Calculated properties

According to PBE+D3(BJ), W3MoSeS5Te2 (space group Pm) has an atomic volume of 19.6 Å^3/atom.
At the PET-OMAD-S (machine-learned potential) level, Sn2GeC (space group P-4m2) shows an atomic volume of 21.6 Å^3/atom.
At the SevenNet-l3i5 (machine-learned potential) level, ZnCl2 (space group I-42d) (remark: doubtful: it relaxed to a cell whose proportions differ from the given one's by over 8%) shows an atomic volume of 30.2 Å^3/atom. Experiment gives ZnCl2 (P21/c) a volume of 25.10 Å³/atom (diffraction).
According to DFT-PBE, ordered PbS0.75Se0.25 (space group R-3m) has an atomic volume of 27.8 Å^3/atom.
According to DFT-PBE, Co3PtSi4 (space group R3) has an atomic volume of 11.8 Å^3/atom.
At the DFT-r2SCAN level, ThAsTe (space group P4/nmm) shows an atomic volume of 27.7 Å^3/atom.
At the PET-MAD-S 1.6 (machine-learned potential) level, Zr3TiO8 (space group I-42m) shows an atomic volume of 11.1 Å^3/atom.
At the PET-OMat-S (machine-learned potential) level, Ti2C (space group Fd-3m) shows an atomic volume of 13.4 Å^3/atom.
At the DFT-PBEsol level, BaNCSCl (space group P2_1/m) shows an atomic volume of 22.6 Å^3/atom. Experiment gives BaNCSCl (P21/m) a volume of 23.32 Å³/atom (diffraction).
At the DFT (LDA) level, Cd3ZnS2Se2 (space group Cmm2) shows an atomic volume of 24.1 Å^3/atom.
At the PET-OMat-S (machine-learned potential) level, HPbOBr (space group Pnma) shows an atomic volume of 20.0 Å^3/atom.
According to DFT (LDA), ScAlN2 (space group C2/m) has an atomic volume of 9.6 Å^3/atom.
According to DFT-r2SCAN, PbSi5Ge4C2 (space group Cm) has an atomic volume of 18.7 Å^3/atom.
At the DFT-PBEsol level, GdYN2 (space group P4/mmm) shows an atomic volume of 14.6 Å^3/atom.
At the DFT-PBEsol level, Mg6CoNi2 (space group P2) shows an atomic volume of 16.6 Å^3/atom.
At the PET-OMat-S (machine-learned potential) level, α-quartz SiO2 (space group P3221) shows an atomic volume of 13.3 Å^3/atom. In the lab, it shows a volume of 12.56 Å³/atom (diffraction).
According to EAM (force field), PtAu (space group R-3m) has an atomic volume of 17.1 Å^3/atom.
According to MACE-MPA-0 (machine-learned potential), wurtzite CdTe (space group P6_3mc) has an atomic volume of 36.9 Å^3/atom. As measured, CdTe (F-43m) has a volume of 34.01 Å³/atom (diffraction).
According to SevenNet-l3i5+D3(BJ) (machine-learned potential), Mg2Ga3AlO8 (space group R-3m) has an atomic volume of 10.3 Å^3/atom.
According to DFT-PBE, BaPb3 (space group Pm-3m) has an atomic volume of 34.0 Å^3/atom.
According to PET-OMat-S (machine-learned potential), CoAl4 (space group I4/m) has an atomic volume of 14.2 Å^3/atom.
According to PET-OMat-S+D3(BJ) (machine-learned potential), Bi2SSeTe (space group R3m) has an atomic volume of 29.0 Å^3/atom.
According to PET-MAD-S 1.6 (machine-learned potential), Ca2F3Cl (space group R3m) has an atomic volume of 16.8 Å^3/atom.
At the DFT-PBE level, ordered GaSb0.25P0.75 (space group P-43m) shows an atomic volume of 22.9 Å^3/atom.
At the SCAN level, defect stannite HgIn2Te4 shows an atomic volume of 35.1 Å^3/atom. When HgIn2Te4 (I-4) is measured, the volume is 33.81 Å³/atom (diffraction).
According to r2SCAN+D3(BJ), VOCl (space group Pmmn) has an atomic volume of 16.3 Å^3/atom. Measurements on VOCl (Pmmn) find a volume of 16.44 Å³/atom (diffraction).
At the SevenNet-l3i5 (machine-learned potential) level, TlAsCl4 (space group Cmmm) shows an atomic volume of 32.5 Å^3/atom.
According to vdW-DF2, LiAgH2F4 (space group P2/m) has an atomic volume of 11.5 Å^3/atom.
At the PBEsol+D3 level, rutile ZnF2 (space group P42/mnm) shows an atomic volume of 11.5 Å^3/atom. In the lab, ZnF2 (P42/mnm) shows a volume of 11.56 Å³/atom (293 K, diffraction).
According to MACE-MPA-0 (machine-learned potential), Fe2P-type BaCl2 has an atomic volume of 30.4 Å^3/atom. Experimentally, BaCl2 (Fm-3m) has a volume of 32.95 Å³/atom (diffraction).
According to SevenNet-0 (machine-learned potential), YSc4Ga2N7 (space group Cm) has an atomic volume of 11.6 Å^3/atom.
At the PBE+U level, MgZnRh4O8 (space group F-43m) shows an atomic volume of 11.5 Å^3/atom.